BePbP2 (space group R3m) was studied in PBE, where its electronic density of states near the Fermi level (within about 0.4 eV) equals 0.098 states/eV per atom.
Within r²SCAN+D3(BJ), trigonal Mo2W2S7Se (space group P3m1, no. 156) is found to have a unit-cell parameter a of 3.185 Å and a c lattice constant of 24.89 Å.
A two-dimensional (2D) nanosheet of beta-ZrNCl (2-layer) was studied in PET-OMAD-S+D3(BJ) (machine-learned potential), where its cleaving energy equals 0.45 J/m2.
rhombohedral CoSi2 (space group R-3m, no. 166) (-1% biaxial strain in the (111) plane) was studied in LDA, where its electronic density of states near the Fermi level (within about 0.4 eV) equals 0.364 states/eV per atom.
Within LDA, a neutral Zr vacancy defect in trigonal ZrTe2 (space group P-3m1, no. 164) (27-atom supercell) is found to have an electronic density of states near the Fermi level (within about 0.4 eV) of 0.363 states/eV per atom.
Within PBEsol, rock-salt SrTe is found to have a unit-cell parameter a of 6.614 Å, a ρ of 4.940 g/cc, a mean distance to the closest neighbouring atom of 3.307 Å and an average bond length from Te to its 6 closest atoms of 3.307 Å. In the lab, SrTe (Fm-3m) shows a = 6.659 Å (powder, X-ray diffraction) and a density of 4.83 g/cm³ (rock-salt).
Within PET-OMat-S (machine-learned potential), TiIrSi2 (space group P21/m) (remark: without LO-TO splitting) is found to have an ω_max(Γ) of 419 cm^-1.
tetragonal TiSb2(101) (space group I4/mcm, no. 140) (8.7 Å thick film) was studied in PBEsol, where its mean distance to the closest neighbouring atom equals 2.775 Å, its film thickness t from the outermost nuclear positions equals 7.163 Å and its shortest nearest-neighbor distance equals 2.745 Å.
Within PET-OMat-S (machine-learned potential), CsInTe3 (space group P21/c) is found to have a bulk modulus B of 6 GPa.
P substituting for S in CdIn2S4 (space group I41/amd) (1 in 16) was studied in PBE, where its total magnetization of the cell equals 0.998 Bohr magnetons and its maximum spin magnetic moment on a single atom equals 0.231 Bohr magnetons.
Within PBEsol, Mg2CdZnS4 (space group R-3m) is found to have a unit-cell parameter a of 3.679 Å and a c lattice constant of 36.06 Å.
tetragonal Pb4TeSSe2 (space group I4/mmm, no. 139) was studied in LAK, where its CBM effective mass equals 0.18 m_e.